DFT results

1. FeAu₂Ag₆ [P-1]: DFT-PBEsol unit-cell edge length a 3.950 Å, cell parameter along the b axis 6.317 Å, lattice constant c 6.502 Å, volumetric mass density 12.46 g/cm3, mean nearest-neighbour (NN) spacing 2.777 Å, average nearest-neighbor distance around Fe (CN = 12) 2.815 Å
2. Cs₂PbF₆ [P-3m1]: DFT-r2SCAN unit-cell edge length a 6.429 Å, lattice constant c 5.001 Å
3. Li2VGeO5 [P4/nmm]: DFT-r2SCAN unit-cell edge length a 6.503 Å, lattice constant c 4.512 Å; vs experimental value: a = 6.519, c = 4.509 Å (single crystal, 298 K, single-crystal X-ray diffraction)
4. CsCNSe [Pnma]: DFT-HSE06 unit-cell edge length a 8.330 Å, cell parameter along the b axis 6.598 Å, lattice constant c 8.608 Å, volumetric mass density 3.340 g/cm3, mean nearest-neighbour (NN) spacing 1.845 Å, shortest interatomic contact 1.174 Å; vs experimental value: a = 8.119, b = 6.339, c = 8.481 Å (single crystal, single-crystal X-ray diffraction, on the paper's own axes)
5. Mg₂Ge₂PAs₃ [C2], In_Ge defect, 1/8 substitution: DFT-r2SCAN unit-cell edge length a 12.58 Å, cell parameter along the b axis 5.937 Å, lattice constant c 5.891 Å, average distance from the dopant site to its 4 nearest neighbors 2.593 Å, relative change in volume per atom 1.583 %
6. silicon monophosphide, Al_Si defect in a sheet, 1/32 substitution: DFT-r2SCAN unit-cell edge length a 3.532 Å, height difference Δz between the highest and lowest atoms 4.396 Å, average distance from the dopant site to its 4 nearest neighbors 2.376 Å, relative change in area per atom 0.691 %
7. VCo₃ [Pm-3m], Ag_Co defect, 1/24 substitution: DFT-r2SCAN unit-cell edge length a 3.500 Å, average distance from the dopant site to its 12 nearest neighbors 2.551 Å, relative change in volume per atom 2.117 %
8. Cd₄FeOSe₄ [I-4]: DFT-r2SCAN unit-cell edge length a 9.121 Å, lattice constant c 5.910 Å, volumetric mass density 5.657 g/cm3, mean nearest-neighbour (NN) spacing 2.330 Å, shortest interatomic contact 2.213 Å
9. Ca₅Ir₃O₁₂ [P-62m], Co_Ir defect, 1/6 substitution: DFT-r2SCAN unit-cell edge length a 9.369 Å, lattice constant c 3.211 Å, average distance from the dopant site to its 6 nearest neighbors 2.032 Å, relative change in volume per atom -0.029 %
10. IrRhZnAl [F-43m]: DFT-r2SCAN unit-cell edge length a 5.974 Å, volumetric mass density 12.07 g/cm3, mean nearest-neighbour (NN) spacing 2.587 Å, shortest interatomic contact 2.587 Å
11. Bi3Se4 [R-3m], Al substituting for Bi (site 2 of 2), 1 out of 12: r2SCAN+D3(BJ) unit-cell edge length a 4.239 Å, lattice constant c 38.16 Å, average distance from the dopant site to its 6 nearest neighbors 2.713 Å, relative change in volume per atom -2.772 %
12. Sr2ZrAlO6 [Fm-3m], Mo substituting for Zr, 1 in 4: DFT-r2SCAN unit-cell edge length a 7.880 Å, average distance from the dopant site to its 6 nearest neighbors 1.920 Å, relative change in volume per atom -1.946 %
13. Sn2GeSi [Pm]: DFT-r2SCAN unit-cell edge length a 7.035 Å, cell parameter along the b axis 4.251 Å, lattice constant c 7.449 Å, volumetric mass density 5.042 g/cm3, mean nearest-neighbour (NN) spacing 2.563 Å, lattice angle β of the conventional cell 90.13 deg
14. Co₃Ga₂Ge₂ [Immm], Rh_Co defect (8-fold site), with 6.67% rhodium: DFT-PBEsol unit-cell edge length a 3.904 Å, cell parameter along the b axis 4.042 Å, lattice constant c 11.55 Å, average distance from the dopant site to its 8 nearest neighbors 2.485 Å, relative change in volume per atom 1.586 %
15. tricalcium uranate [R-3], Cd_Ca defect, 1/12 substitution: DFT-PBEsol unit-cell edge length a 9.554 Å, lattice constant c 11.34 Å, average distance from the dopant site to its 6 nearest neighbors 2.370 Å, relative change in volume per atom -0.281 %
16. CrPd₆Zn [Pmmm], Ni_Zn defect, 1/4 substitution: DFT-PBEsol unit-cell edge length a 3.840 Å, cell parameter along the b axis 3.841 Å, lattice constant c 7.648 Å, average distance from the dopant site to its 12 nearest neighbors 2.707 Å, relative change in volume per atom -0.482 %